Calculated properties

We ran revPBE on CsCl-type LaAg (Pm$\bar{3}$m) and found that its density of states within about 0.2 eV of the Fermi energy is 1.072 states/eV per atom and its mean Fermi velocity ⟨v$_F$⟩ is 4.479 10⁵ m/s.

When BaPtSn (P$\bar{6}$m2) is calculated with PBE, the density of states within about 0.2 eV of the Fermi energy is 0.830 states/eV per atom and the mean Fermi velocity ⟨v$_F$⟩ is 4.146 10⁵ m/s.

When Sr$_2$TiRuO$_6$ (I4/m) is calculated with PBEsol, the density of states within about 0.2 eV of the Fermi energy is 0.304 states/eV per atom, the degree of spin polarisation around E$_F$ is -51.15 % and the largest atomic spin magnetic moment is 1.238 Bohr magnetons.

We ran r²SCAN on Ga2NP (R-3m) and found that its density of states within about 0.2 eV of the Fermi energy is 0.247 states/eV per atom and its mean Fermi velocity ⟨v$_F$⟩ is 9.212 10⁵ m/s.

We ran PBE on La$_2$TiScO$_6$ (P4/mmm) and found that its density of states within about 0.2 eV of the Fermi energy is 0.326 states/eV per atom.

When TiAlN2 (P4/mmm) is calculated with PBEsol, the density of states within about 0.2 eV of the Fermi energy is 0.246 states/eV per atom, the mean Fermi velocity ⟨v$_F$⟩ is 6.756 10⁵ m/s, the modulus of rigidity (Hill average) is 197.1 GPa, the VRH-averaged elastic modulus E is 477.0 GPa, the single-crystal elastic constant C11 is 579.2 GPa and the single-crystal elastic constant C12 is 113.2 GPa. Experiment gives Ti0.5Al0.5N (alloy) a Young's modulus of 450 GPa (film, sputtered coating, approximate value, residual stress -1.5 GPa).

We ran PBE on Ta$_2$SiGe (Pmmm) and found that its density of states within about 0.2 eV of the Fermi energy is 0.429 states/eV per atom and its mean Fermi velocity ⟨v$_F$⟩ is 7.737 10⁵ m/s.

We ran PBEsol on Cr3Si-type Mo$_3$Al (+1.2% biaxial strain in the (001) plane) and found that its density of states within about 0.2 eV of the Fermi energy is 0.445 states/eV per atom, its elastic strain energy is 6.454 meV/atom and its mean in-plane stress σ$_∥$ (positive = tensile) is 5.835 GPa.

We ran LDA on indium (P6$_3$/mmc) (started as P63/mmc) (remark: doubtful) and found that its density of states within about 0.2 eV of the Fermi energy is 0.439 states/eV per atom and its mean Fermi velocity ⟨v$_F$⟩ is 10.72 10⁵ m/s.

When ferrous chloride (R$\bar{3}$m) is calculated with PBEsol, the density of states within about 0.2 eV of the Fermi energy is 0.758 states/eV per atom, the mean Fermi velocity ⟨v$_F$⟩ is 1.598 10⁵ m/s, the degree of spin polarisation around E$_F$ is -100 % and the largest atomic spin magnetic moment is 3.422 Bohr magnetons. In experiments on it, the ordered moment is 4.5 μB (for Fe, neutron diffraction).

When ZrPt$_3$Si$_3$Ge (Pm) is calculated with r²SCAN, the density of states within about 0.2 eV of the Fermi energy is 0.415 states/eV per atom.

When WNbO$_4$ (Cmmm) (+4.5% biaxial strain in the (001) plane, other dimensions held) is calculated with r²SCAN, the density of states within about 0.2 eV of the Fermi energy is 0.496 states/eV per atom.